DFT results

formula; symmetry; system; measured; functional; remark; result
simple cubic Sb; -; -; Sb (R-3m): shear modulus 19.61 GPa (polycrystal, 298 K), Young's modulus 77.9 GPa (as-cast), Poisson's ratio 0.33 (293 K); PET-OMAD-S (machine-learned potential); -; "shear modulus (VRH average) 30.74 GPa; Hill Young's modulus EH 79.12 GPa; elastic stiffness coefficient c11 144.9 GPa; elastic stiffness coefficient c12 20.36 GPa; elastic stiffness coefficient c44 18.35 GPa; Poisson's ratio from the Hill-averaged bulk and shear moduli 0.287"
Cd8Se3Te5; Pm; -2.4% uniaxial strain along [010]; -; LDA; -; volume per atom 30.6 Å³/atom
Ba2FeNbO6; Amm2, #38; spins ferromagnetic; -; r2SCAN; -; total magnetic moment per atom 0.47 μB/atom
In2ScAlN4; Pm, #6; -; -; HSE06; -; calculated direct band gap 2.069 eV
WZ InP; -; -; InP (F-43m): formation enthalpy -22 kcal/mol; revTPSS; -; ΔEf -0.16 eV atom⁻¹
GeSn2; P-3m1; -; -; PET-OMat-S (machine-learned potential); -; ΔEf 0.04 eV atom⁻¹
zinc blende SiC; -; +1% biaxial strain in the (111) plane; unstrained SiC (F-43m): volume 10.35 Å³/atom (diffraction); Tersoff (force field); -; volume per atom 10.5 Å³/atom
RbLuSbI; R3m, #160; at 4 GPa; -; r2SCAN; -; effective mass of electrons 0.55 m₀
GeIn2STe3; -; 2D sheet; -; LDA; -; ΔEf -0.23 eV atom⁻¹
Li3NbS4; P-43m, #215; +2.25% biaxial strain in the (001) plane, other dimensions held; -; PET-OMat-S (machine-learned potential); without LO-TO splitting; maximum zone-center phonon frequency (no LO-TO splitting) 466 cm-1
RbNbF3; Pm-3m; +1.2% uniaxial strain along [110]; -; CHGNet 0.3.0 (machine-learned potential); -; "energy relative to the unstrained structure 0.332 meV atom⁻¹; applied uniaxial stress (σ > 0 for tension) 0.450 GPa"
Ta2Mo2SeTe7; P3m1, #156; -; -; rev-vdW-DF2; -; volume per atom 25.5 Å³/atom
TiS2; P-3m1, #164; +1% biaxial strain in the (0001) plane; -; PBE+D3(BJ); -; strain perpendicular to the (0001) plane -0.385 %
ScInN2; P3m1; -; -; PBEsol; -; volume per atom 14.8 Å³/atom
VCuI2F; C2/m, #12; at 3 GPa; -; HSE03; doubtful: differences from other cells or methods may come from unequal k-meshes, smearings or other settings; maximum spin magnetic moment on a single atom 2.064 μ_B
NbSe2; -; 2D sheet; -; optB88-vdW; -; min. optical phonon freq. at Γ (imag. as negative) 122.8 cm-1
MgZnGa4O8; F-43m, #216; -1.2% biaxial strain in the (110) plane; -; PBE; -; "theoretical density 5.529 g/cm3; average nearest-neighbor distance 1.990 Å; smallest first-neighbour distance of magnesium 1.974 Å; first-shell Mg bond distance (max.) 1.986 Å; strain perpendicular to the (110) plane 0.913 %"
Mn2FeCo3Ni6; Pmm2, #25; +1.6% biaxial strain in the (001) plane; -; MACE-MPA-0 (machine-learned potential); -; "energy relative to the unstrained structure 4.449 meV atom⁻¹; average in-plane stress (tensile positive) 3.778 GPa"
V2ReRu; Fm-3m; on the lattice of Ta2ReRu; -; PBE; without LO-TO splitting; maximum zone-center phonon frequency (no LO-TO splitting) 167 cm-1
Cu2SnS3; Cm, #8; +1% uniaxial strain along [100]; unstrained Cu2SnS3 (Cc): volume 20.11 Å³/atom (diffraction); PBEsol; -; volume per atom 19.7 Å³/atom
SrPbTi2O6; I-42m, #121; -0.5% biaxial strain in the (001) plane; -; PBEsol; -; "reciprocal of the direction-averaged inverse hole effective mass 0.989 m₀; energy relative to the unstrained structure 0.690 meV atom⁻¹; average in-plane stress (tensile positive) -1.584 GPa"
BiSb3S3Te3; R3m, #160; -3% uniaxial strain along [100]; -; PBE+D3(BJ); -; "energy relative to the unstrained structure 4.388 meV atom⁻¹; applied uniaxial stress (σ > 0 for tension) -1.689 GPa"
MgPb2TeO6; P4/mmm, #123; P4/mmm order with 33% unlike pairs; -; HSE06@PBE; -; calculated band-gap energy 1.17 eV
AgIn; P-6m2, #187; +0.75% uniaxial strain along [11-20]; -; PET-MAD-S 1.6 (machine-learned potential); -; "energy relative to the unstrained structure 0.107 meV atom⁻¹; applied uniaxial stress (σ > 0 for tension) 0.208 GPa"
ordered CdSe0.5Te0.5; P3m1, #156; -; -; PBEsol; without LO-TO splitting; maximum zone-center phonon frequency (no LO-TO splitting) 176 cm-1
ordered Cd0.5Zn0.5Te; P3m1, #156; -; -; PBEsol; -; "elastic stiffness coefficient c33 87.55 GPa; elastic stiffness coefficient c44 15.02 GPa"
ordered FeS0.5Se0.5; P-6m2, #187; -; -; MACE-MPA-0 (machine-learned potential); -; ΔEf -0.12 eV atom⁻¹
CsCl-type TiCu; -; started as CsCl type; TiCu (P4/nmm): formation enthalpy -22.2 kJ/mol (powder, calorimetry); SevenNet-0 (machine-learned potential); -; ΔEf -0.09 eV atom⁻¹
Na2NiAs2; Cmcm, #63; -; -; MACE-MPA-0 (machine-learned potential); -; ΔEf -0.37 eV atom⁻¹
Zr2CO; P4/mmm, #123; -; -; SevenNet-0 (machine-learned potential); -; volume per atom 12.6 Å³/atom
Hf2ZrO6; P-3m1, #164; -; -; PBEsol; -; calculated direct band gap 3.619 eV
Hg3B2Ge3C2; P-6m2, #187; -; -; PBEsol; -; "theoretical density 8.857 g/cm3; average nearest-neighbor distance 2.189 Å; cell length a 3.550 Å"